DFT results

Q: What does DFT (LDA) give for rocksalt magnesium telluride (+1.5% (001) biaxial strain)?
A: The theoretical minimum direct band gap is 2.176 eV.
Measurements on unstrained MgTe (zincblende, F-43m) find a band gap of 3.4 eV (direct, low temperature).

Q: What does DFT-HSE06 give for rhombohedral Li₇TaO₆ (R3) (-2.4% (0001) biaxial strain)?
A: The theoretical minimum direct band gap is 6.021 eV.

Task: estimate the DFT-HSE06 result for trigonal Al₆P₅As (P3m1) (P = 0.5 GPa).
Answer: theoretical minimum direct band gap 3.026 eV

Q: What does r2SCANh give for Si3GeSn2 (I-4m2) (+2% biaxial strain in the (001) plane)?
A: The theoretical minimum direct band gap is 0.598 eV.

Q: What does DD-r2SCANH give for LaNbO4 (I41/a)?
A: The theoretical minimum direct band gap is 6.792 eV.
In the lab, LaNbO4 (monoclinic fergusonite, C2/c) shows a band gap of 4.35 eV (powder, UV-vis diffuse reflectance).

Task: estimate the TASK result for cubic LiScC (F-43m).
Answer: theoretical minimum direct band gap 1.521 eV

Task: estimate the DFT-HSE06 result for rhombohedral magnesium selenide (MgSe) (R3m).
Answer: theoretical minimum direct band gap 3.610 eV
When MgSe (zincblende, F-43m) is measured, the band gap is 4.0 eV.

Task: estimate the evGW0@r2SCAN result for defect chalcopyrite CdAl2Se4 (I-4).
Answer: theoretical minimum direct band gap 3.656 eV
Experiment gives it a band gap of 3.07 eV (single crystal, 85 K, transmittance and reflectance).

Task: estimate the RS-DDH result for monoclinic BaSrScNbO₆ (Cm) (+0.5% (001) biaxial strain).
Answer: theoretical minimum direct band gap 4.838 eV

Task: estimate the DD-r2SCANH+SOC result for tetragonal BeAg₂TiS₄ (I-42m).
Answer: theoretical minimum direct band gap 2.410 eV

Q: What does GAM give for 1:2 ordered perovskite barium magnesium tantalate?
A: The theoretical minimum direct band gap is 3.569 eV.

Task: estimate the TASK result for orthorhombic dinitrogen monoxide (N₂O) (Pnma).
Answer: theoretical minimum direct band gap 7.330 eV

Q: What does DD-r2SCANH+SOC give for orthorhombic RbLi₂F₃ (Immm)?
A: The theoretical minimum direct band gap is 13.32 eV.

Q: What does DFT-HSE06 give for triclinic Cu₂ZnSnS₃Se (P1) (uniaxial strain ∥ [010]: +1%)?
A: The theoretical minimum direct band gap is 1.184 eV.

Q: What does DFT (LDA) give for rhombohedral aluminum monoselenide (AlSe) (R3m)?
A: The theoretical minimum direct band gap is 1.969 eV.

Q: What does MGGAC give for trigonal Rb₂LiAlF₆ (P-3m1) (-2% (11-20) biaxial strain)?
A: The theoretical minimum direct band gap is 8.764 eV.